Simulation summary

DFT (PBE) predicts that Sn3Si (P3m1) (-3% biaxial strain in the (0001) plane) has a V/N of 31 Å^3/atom.
MACE-MPA-0+D3(BJ) (machine-learned potential) gives ordered Sn0.25Si0.75O2 (Immm, No. 71) a V/N of 9 Å^3/atom.
PET-MAD-S 1.6 (machine-learned potential) gives BaSrTiHfO6 (I-4) a V/N of 13 Å^3/atom.
DFT (PBEsol) gives ordered CdS0.5Se0.5 (P3m1, No. 156) (-0.75% uniaxial deformation along [0001]) a V/N of 26 Å^3/atom.
DFT (PBEsol) predicts that Re4Ag (I4/mmm, No. 139) has a V/N of 15 Å^3/atom.
DFT (PBEsol) gives Sc2Ti2O7 (Fd-3m, No. 227) (remark: doubtful) a V/N of 11 Å^3/atom.
DFT (PBEsol) gives GaAl2N3 (Cmc21, No. 36) ((001) in-plane biaxial strain of -2.4%) a V/N of 10 Å^3/atom.
Stillinger-Weber (force field) predicts that ordered Cd0.5Hg0.5S (P3m1, No. 156) has a V/N of 25 Å^3/atom.
DFT (r2SCAN) gives epsilon-ditungsten carbide a V/N of 13 Å^3/atom.
MACE-MPA-0 (machine-learned potential) gives Co3NiSi8 (R-3m, No. 166) ((0001) in-plane biaxial strain of -1%) a V/N of 13 Å^3/atom.
In the lab, CuSe (P63/mmc) shows a volume of 19.31 Å³/atom (diffraction). AM05+U gives CuSe (P42/mmc) a V/N of 21 Å^3/atom.
DFT (PBE) predicts that YHF (F-43m) (at 12 GPa) has a V/N of 12 Å^3/atom.
DFT (r2SCAN) predicts that chalcopyrite LiInTe2 (I-42d) has a V/N of 33 Å^3/atom.
PET-OMat-S (machine-learned potential) gives Be3SbBi (Pmm2) a V/N of 20 Å^3/atom.
DFT (PBEsol) gives Cr4CN3 (Cmmm, No. 65) a V/N of 8 Å^3/atom.
vdW-DF-C09 gives Ge2ZrTiO6 (Pmm2, No. 25) a V/N of 13 Å^3/atom.